DFT (PBE) predicts that a sheet of HfVS4 (-1.6% uniaxial strain in its plane, at right angles to a shortest lattice vector) has a work function of 5.9 eV. rev-vdW-DF2 gives Ge2Mo3C3Sn2 (P3m1) a volume of 18 Å³/atom. TPSS gives W2MoO9 (Cmmm) (remark: doubtful: it includes the strain energy of another functional's geometry) a formation energy of -2.0 eV/atom. LAK predicts that a sheet of ZrS2 has a lowest optical phonon at the zone centre (negative if imaginary) of 152.0 cm⁻¹. DFT (PBEsol) predicts that TiCrAlC (P3m1) (P = 2 GPa) has a density of states within about 0.4 eV of the Fermi level of 0.612 states/eV per atom. DFT (PBEsol) predicts that Ti6GaAs (P-6m2) (under biaxial strain of +2% in the (0001) plane) (remark: doubtful) has an energy relative to the unstrained cell of 7.980 meV/atom. PET-OMat-S (machine-learned potential) gives Ta5W3 (Im-3m) a formation energy of -0.1 eV/atom. PBE+D3 predicts that AgCuHgI4 (P222) has a calculated smallest direct gap of 0.558 eV. DFT (LDA) gives VMo3C2 (Pc) (-1% biaxial strain in the (001) plane) a calculated band gap of 0.0 eV. DFT (LDA) gives YAl5N6 (P-3m1) a formation energy of -1.6 eV/atom. DFT (PBE) gives Au2PdIn (Pmmm) a volume of 18 Å³/atom. DFT (r2SCAN) gives ScCu2GaO4 (P-3m1) a formation energy of -2.0 eV/atom. PBE+D3(BJ) predicts that NbSbF (R3m) has a density of 6.863 g/cm³, a mean distance to the nearest neighbour of 2.485 Å, a lattice constant a of 3.049 Å, a lattice constant c of 21.07 Å and a mean distance from the F site to its 3 nearest neighbours of 2.254 Å. As measured, GaP (F-43m) at ambient pressure has a smallest direct gap of 2.78 eV (298 K, at zone centre). GW (G0W0 from PBE) gives zinc blende GaP (F-43m) (P = 4 GPa) a calculated smallest direct gap of 2.752 eV. DFT (PBEsol) gives InAlAsSb (P3m1) (ε_[11-20] = -0.5%, uniaxial) a lowest optical phonon at the zone centre (negative if imaginary) of 32.02 cm⁻¹. MACE-MPA-0 (machine-learned potential) predicts that MgAgAs-type LuNiSb (under biaxial strain of +3.6% in the (111) plane) (remark: without LO-TO splitting) has a highest zone-center phonon of 187 cm-1. r²SCAN+rVV10 predicts that Cd3NiO4 (I4mm) has a calculated smallest direct gap of 0.671 eV. DFT (PBE) predicts that GaPb (R-3m) has a density of 8.668 g/cm³, a mean distance to the nearest neighbour of 3.263 Å, a lattice constant a of 3.439 Å, a lattice constant c of 15.53 Å and a mean distance from the Ga site to its 12 nearest neighbours of 3.351 Å. DFT (PBE) predicts that Ta5W2C7 (R-3m) (+1.5% biaxial strain in the (0001) plane) has a volume of 11 Å³/atom. MACE-MPA-0 (machine-learned potential) predicts that MgHg3O4 (Amm2) (remark: without LO-TO splitting) has a highest zone-center phonon of 502 cm-1. PET-OMat-S (machine-learned potential) predicts that ZnHgSSe (R3m) has a lowest optical phonon at the zone centre (negative if imaginary) of 37.11 cm⁻¹. When unstrained Cd2As2O7 (C2/m) is measured, the volume is 13.55 Å³/atom (293 K, diffraction). DFT (LDA) gives thortveitite-type Cd2As2O7 (C2/m) (under biaxial strain of +1.5% in the (001) plane) a volume of 14 Å³/atom. DFT (PBEsol) gives Ga2AlAs3 (P3m1) a volume of 23 Å³/atom. rev-vdW-DF2 predicts that W2Mo2SeTe7 (P3m1) (+2.4% shear strain between [1-100] and [0001]) has an energy relative to the unstrained cell of 0.841 meV/atom and a shear stress of 0.431 GPa.